Compound, Symmetry, Case, Functional, Bulk modulus [GPa], experiment
C15 NaPt2, -, -, DFT-PBE, 124, -
CdMgS4Zn2, "Pm, no. 6", -, DFT-PBEsol, 67, -
C2NbSi, "P63mc, no. 186", -, DFT-PBEsol, 201, -
PbSb2S2Te2, R-3m, -, DFT (LDA), 50, -
rock-salt CaTe, Fm-3m, -, DFT-PBEsol, 41, bulk modulus = 41.8 GPa (rocksalt)
InGa3Sb2As2, Amm2, -, PET-OMat-S (machine-learned potential), 48, -
CoNi4Pt3Si8, "Cm, no. 8", -, SevenNet-0 (machine-learned potential), 163, -
YInN2, P4/nmm, on the lattice of ScInN2, PET-OMAD-S (machine-learned potential), 275, -
Al2BGa3N6, "P3m1, no. 156", -, PET-OMAD-S (machine-learned potential), 202, -
Cd3S4Se2Zn3, "P3m1, no. 156", -, PET-MAD-S 1.6 (machine-learned potential), 61, -
PbSe, "I4/mmm, no. 139", -, rVV10, 49, PbSe (Fm-3m): bulk modulus = 50 GPa
AlInN3Sc, "P-3m1, no. 164", -, PET-OMAD-S (machine-learned potential), 201, -
ZrMo2Cr, P2/m, -, DFT-PBE, 194, -
antiperovskite Ca3NSb, -, -, SevenNet-l3i5 (machine-learned potential), 53, -
Cu12SbSn3, "Pmm2, no. 25", -, MACE-MPA-0 (machine-learned potential), 104, -
Bi2GeSb2Te7, "P-3m1, no. 164", -, DFT (LDA), 44, -
Zr4Co4Sb3As, P-43m, -, DFT-PBE, 138, -
RuFe3Si4, R3, -, PET-OMat-S (machine-learned potential), 209, -
fluorite-type BaCl2, -, -, DFT-PBE, 29, BaCl2 (Pnma): bulk modulus = 47.2 GPa
wurtzite InSb, -, -, DFT (LDA), 46, "InSb (zincblende, F-43m): bulk modulus = 47.4 GPa"
GaN3Y2, "P3m1, no. 156", -, DFT-PBEsol, 123, -
SSn, "Fm-3m, no. 225", lattice parameters set to SnSe values, MACE-MPA-0 (machine-learned potential), 36, unstrained SSn (alpha): bulk modulus = 36.6 GPa
Co2Ni9Pt, "P4/mmm, no. 123", -, MACE-MPA-0 (machine-learned potential), 222, -
V3Mn, Cmmm, -, PET-OMat-S (machine-learned potential), 192, -
MgCu2-type Al2Sr, -, -, PET-OMat-S (machine-learned potential), 48, -
cubic perovskite AlO3Y, -, -, optB88-vdW, 212, AlO3Y (Pnma): bulk modulus = 204 GPa (room-temperature measured value quoted from Poirier)
ordered HfSi0.75Ge0.25, "Cmmm, no. 65", -, PET-OMAD-S (machine-learned potential), 125, -
Al2Pt, "Fm-3m, no. 225", lattice parameters set to PtIn2 values, MACE-MPA-0 (machine-learned potential), 28, -
fcc Ti, -, -, SCAN, 114, "Ti (α (hcp), P63/mmc): bulk modulus = 105.1 GPa"
hexagonal diamond Sn, P63/mmc, -, DFT-PBE, 35, Sn (I41/amd): bulk modulus = 53 GPa
Cu3NbSSe3, "R3m, no. 160", -, PET-OMat-S (machine-learned potential), 36, -
InS, "C2/m, no. 12", -, PBE+D3(BJ), 38, -